Computed values

2H-barium nickel trioxide (space group P6₃/mmc, No. 194) (+0.75% biaxial strain in the (10-10) plane) was studied in DFT (r2SCAN), where its c-axis lattice parameter equals 4.815 Å, its ρ equals 6.071 g/cm³, its average nearest-neighbor distance ⟨dNN⟩ equals 2.061 Å, its distance from barium to the closest atom in its first coordination shell equals 2.821 Å, its largest Ba–ligand distance in the first coordination shell equals 3.032 Å and its strain along the (101̄0) plane normal equals -0.443 %. Experimentally, unstrained BaNiO3 (2H-BaNiO3 type, P63/mmc) has a = 5.629, c = 4.811 Å. Within r2SCAN+D3(BJ), Hf₂S₅SeSn (space group P3m1, No. 156) is found to have a ΔHf of -1.4 eV/atom. SSeTe₄Zn₆ (space group I222, No. 23) (-1.6% biaxial strain in the (010) plane) was studied in DFT (PBEsol), where its frequency of the lowest Γ-point optical mode (negative values denote imaginary frequencies) equals 41.71 cm^-1. Ni₂O₆PbSn (space group R3, No. 146) was studied in MACE-MPA-0 (machine-learned potential), where its Voigt–Reuss–Hill shear modulus equals 74.19 GPa, its modulus of elasticity (Hill average) equals 193.6 GPa, its ω_max(Γ) of the simulation cell equals 591.7 cm^-1, its isotropic Poisson ratio (VRH) equals 0.305, its polycrystalline longitudinal sound velocity equals 5.928 km s⁻¹ and its aggregate shear-wave velocity VS equals 3.142 km s⁻¹. Within GAM, SrPb4SeS4 (space group Imm2) is found to have a ΔHf of -0.7 eV/atom. Within hybrid DFT (HSE06), Ag₂MgSe₄Si (space group I4̄2m, No. 121) (remark: without LO-TO splitting) is found to have a highest-frequency Γ mode without LO–TO splitting of 421 cm^-1. In4N3As (space group P3m1) was studied in r2SCAN+SOC, where its volume per atom equals 18 A^3/atom. Ca2In4S7O (space group R3m) was studied in DFT (r2SCAN), where its mean electronic dielectric constant ε∞ equals 5.413 and its n_avg (long-wavelength limit, mean over directions) equals 2.327. Within DFT (r2SCAN), NaMnCl3 (space group R-3) (-1.5% biaxial strain in the (11-20) plane) (remark: without LO-TO splitting) is found to have a highest-frequency Γ mode without LO–TO splitting of 251 cm^-1. S₄Sc₂Sr (space group I422, No. 97) was studied in DFT (PBEsol), where its frequency of the lowest Γ-point optical mode (negative values denote imaginary frequencies) equals 49.22 cm^-1, its mean electronic dielectric constant ε∞ equals 5.848, its n_avg (long-wavelength limit, mean over directions) equals 2.418 and its birefringence n∥ − n⊥ relative to the optic axis equals 0.214. Within rev-vdW-DF2, CNTaTi (space group R3m, No. 160) is found to have a DOS near EF (about ±0.2 eV) of 0.342 states/eV per atom, a mean carrier speed at the Fermi energy of 6.468 10⁵ m/s, a free-carrier plasma energy averaged over all directions of 6.612 eV, an ab-plane unscreened plasma frequency of 7.259 eV, an intraband plasma frequency ωp (E ∥ c) of 5.077 eV and a direction-averaged ρλ of 8.413 10⁻¹⁶ Ω m². AlGaIn₄N₆ (space group Pm, No. 6) (-1% uniaxial strain along [100]) was studied in hybrid DFT (HSE06), where its largest N–ligand distance in the first coordination shell equals 2.174 Å and its average Poisson strain equals 0.298 %. Ag₈Al (space group I4/mmm, No. 139) was studied in EAM (force field), where its frequency of the lowest Γ-point optical mode (negative values denote imaginary frequencies) equals 89.45 cm^-1. tetragonal scheelite bismuth orthovanadate (space group I4₁/a, No. 88) (-1% uniaxial strain along [001]) was studied in evGW0@r2SCAN, where its calculated band gap equals 3.8 eV. AlGa₃O₄ (space group P1, No. 1) was studied in DFT (PBEsol), where its aggregate shear-wave velocity VS equals 3.131 km s⁻¹ and its Debye temperature (elastic) equals 419.3 K. Co₃Hf₂In₃Zn₃Zr (space group Imm2, No. 44) was studied in DFT (PBEsol), where its K0 equals 141 GPa. AgCuF₆ (space group R3̄, No. 148) was studied in hybrid DFT (HSE06), where its lattice parameter a equals 5.132 Å, its c-axis lattice parameter equals 13.57 Å, its ρ equals 4.594 g/cm³, its average nearest-neighbor distance ⟨dNN⟩ equals 1.899 Å, its distance from fluorine to the closest atom in its first coordination shell equals 1.877 Å and its largest F–ligand distance in the first coordination shell equals 2.049 Å. Within DFT (PBEsol), CaH₄Pt (space group Immm, No. 71) is found to have an electron effective mass m* of 0.22 mₑ. Within DFT (r2SCAN), Ga2Al2B2Sb5P (space group C2) is found to have a ρ of 4.984 g/cm³, an average nearest-neighbor distance ⟨dNN⟩ of 2.394 Å, a lattice parameter a of 5.690 Å, a length of lattice vector b of 17.59 Å, a c-axis lattice parameter of 5.693 Å and a cell angle beta (conventional cell) of 90.53 °. N₂TiZr (space group Pmmn, No. 59) was studied in DFT (r2SCAN), where its electron-phonon mass enhancement parameter λ equals 0.976 and its electron mean free path at room temperature equals 3.148 nm. BCaMg₂N₃ (space group P6₃/mmc, No. 194) was studied in hybrid DFT (HSE06), where its calculated band gap equals 0.8 eV. Within DFT (r2SCAN), Ag₂Ba (space group P6/mmm, No. 191) is found to have a volume per atom of 30 A^3/atom. Experiment gives Ag2Ba (Imma) a volume of 28.16 Å³/atom (diffraction). Within HISS, titanium disulphide (TiS₂) (space group P4₂/mnm, No. 136) (at 4 GPa) is found to have a volume per atom of 19 A^3/atom. When TiS2 (C2/m) at ambient pressure is measured, the volume is 39.12 Å³/atom (diffraction). Within hybrid DFT (HSE06), As₂CuGa₃Se₂ (space group P4̄m2, No. 115) (at 4.5 GPa) is found to have a frequency of the lowest Γ-point optical mode (negative values denote imaginary frequencies) of 55.00 cm^-1. Within PET-OMAD-S (machine-learned potential), C₆NbSi₅ (space group P3m1, No. 156) is found to have a frequency of the lowest Γ-point optical mode (negative values denote imaginary frequencies) of 29.44 cm^-1. Na₆OTe₂ (space group Fm3̄m, No. 225) was studied in hybrid DFT (HSE06), where its ΔHf equals -1.0 eV/atom. VZn2Al (space group C2/m) was studied in r2SCAN+SOC, where its DOS near EF (about ±0.4 eV) equals 0.336 states/eV per atom. LaMn₂Si₂ (space group I4/mmm, No. 139) was studied in DFT (PBEsol) (remark: without LO-TO splitting), where its highest-frequency Γ mode without LO–TO splitting equals 386 cm^-1. Within DFT (r2SCAN), CaOS₃Sr₃ (space group Amm2, No. 38) is found to have a mean electronic dielectric constant ε∞ of 4.135 and a n_avg (long-wavelength limit, mean over directions) of 2.034. Ag2CuSiTe4 (space group I-42m) (+3% uniaxial strain along [001], other dimensions held) was studied in PET-OMAD-S (machine-learned potential) (remark: without LO-TO splitting), where its highest-frequency Γ mode without LO–TO splitting equals 313 cm^-1. AlLiPdZr (space group F4̄3m, No. 216) was studied in DFT (PBEsol), where its calculated smallest direct gap equals 1.059 eV. Cu₃IrMg₆Rh₂ (space group C2/m, No. 12) was studied in BLYP, where its volume per atom equals 16 A^3/atom.